DFT results

## CdFeF4 (Pmn2_1)
r2SCAN+U results
largest atom-resolved magnetic moment: 3.45 Bohr magnetons
magnetic polarization J: 0.00 T
energy advantage of parallel spin alignment over the best alternative arrangement: -8.8 meV per magnetic atom

## Cs2SnI4Br2 (Imm2)
r2SCAN+rVV10 results
theoretical density: 4.73 g cm⁻³
formation energy with respect to competing phases: 11 meV/atom
atomisation energy per atom: 2.73 eV per atom

## Rb2Mn5Te6 (Imm2)
DFT-PBE results
net magnetization: 0.00 μ_B/atom

## KMnO2 (Pna2_1)
r2SCAN+U results
theoretical density: 3.44 g cm⁻³

## CaMg3(CO3)4 (R32)
DFT-r2SCAN results
net magnetization: 0.00 μ_B/atom

## Ca6La2O9 (P-31m)
DFT-HSE06 results
calculated direct gap E_g^dir: 5.31 eV

## RbMo2Br7 (C2)
r2SCAN+rVV10 results
largest atom-resolved magnetic moment: 2.11 Bohr magnetons
magnetic polarization J: 0.24 T

## NaY2CuSn2 (P3m1)
PBEsol, from the elastic constants results
compressional wave speed in the polycrystal: 4.41 km/s
transverse elastic wave velocity v_t of the polycrystalline material: 2.60 km/s
Debye temperature θ_D calculated from elastic constants: 301 K

## K2OsSbO6 (Imma)
a test of r2SCAN's magnetic order (no splitting calculated) results
HSE06 mean altermagnetic band splitting: 0.000 eV

## K2LiYSb2 (P-4m2)
DFT-HSE06 results
calculated energy gap: 1.94 eV

## Cs2TeO3 (P6_3)
DFT-PBE results
ΔE_f: -1.46 eV per atom

## TaVMn (Amm2)
DFT-r2SCAN results
theoretical density: 11.03 g cm⁻³
formation energy with respect to competing phases: 22 meV/atom
atomisation energy per atom: 5.44 eV per atom
density of states at the Fermi energy: 0.68 per eV per atom

## La3NSe3 (Pnma), gap: G0W0, wavelength: 589, thickness: 500
DFT-r2SCAN results
calculated Kane parameter E_p for the transition across the lowest direct bandgap: 0.00 eV

## CuSO4 (C2/c)
DFT-r2SCAN results
net magnetization: 0.00 μ_B/atom

## infinite-layer SrFeO2
DFT-PBE results
largest atom-resolved magnetic moment: 2.67 Bohr magnetons
magnetic polarization J: 0.67 T
abs((N_↑ − N_↓)/(N_↑ + N_↓)) at E_F: 71 %
energy advantage of parallel spin alignment over the best alternative arrangement: 74 meV per magnetic atom
observed: ordered moment = 3.6 μB (for Fe, 10 K, neutron powder diffraction)

## CsIO3 (R3m)
DD-r2SCANH with spin-orbit coupling results
DD-r2SCANH minimum direct gap minus fundamental gap: 0.00 eV

## Li2FeCrO4 (P2/c)
DFT-PBE results
ΔE_f: -1.80 eV per atom

## TlAuTe2 (P4/mbm)
DFT-r2SCAN results
theoretical density: 8.26 g cm⁻³
formation energy with respect to competing phases: -13 meV/atom
atomisation energy per atom: 2.72 eV per atom

## NiCo2TiO5 (P1)
r2SCAN+U results
calculated direct gap E_g^dir: 2.39 eV

## NaZnN (Cmme)
DFT-r2SCAN results
V/N: 15.0 A^3/atom

## BiPtOsO6 (P312)
DFT-r2SCAN results
calculated direct gap E_g^dir: 1.10 eV

## half-Heusler LiMgBi (F-43m)
HSEsol results
calculated direct gap E_g^dir: 1.13 eV
calculated SOC-corrected band gap: 0.49 eV
theoretical density: 5.25 g cm⁻³
formation energy with respect to competing phases: -66 meV/atom
observed: band gap = 0.4 eV (antifluorite type)

## VF4 (Ima2)
r2SCAN+U results
ΔE_f: -2.96 eV per atom
observed: VF4 (P21/c): formation enthalpy = -1404 kJ/mol (298 K)

## CsRb3HgAs2 (P-3m1)
r2SCAN+rVV10 results
ΔE_f: -0.50 eV per atom

## Ti5MoSnB2 (Pm)
DFT-PBE results
theoretical density: 5.95 g cm⁻³
formation energy with respect to competing phases: 137 meV/atom
atomisation energy per atom: 5.76 eV per atom
density of states at the Fermi energy: 0.64 per eV per atom

## Ca3BeTiN4 (C2)
TASK results
calculated E_g^dir − E_g (TASK): 0.11 eV

## collinsite (Ca2Mg(PO4)2·2H2O)
DFT-HSE06 results
ΔE_f: -2.35 eV per atom

## GeSb2O6 (P312)
r2SCAN+D4 results
calculated direct gap E_g^dir: 2.55 eV

## Na7Co4O12 (C2)
DFT-r2SCAN results
ΔE_f: -1.38 eV per atom

## Li5Ag5Cu2Se6 (C2)
DFT-r2SCAN results
net magnetization: 0.00 μ_B/atom

## Y4Zr3O12 (P-1)
DFT-PBE results
V/N: 13.5 A^3/atom

## RbAuO2 (Cmcm)
r2SCAN+rVV10 results
V/N: 20.6 A^3/atom
observed: volume = 20.89 Å³/atom (diffraction)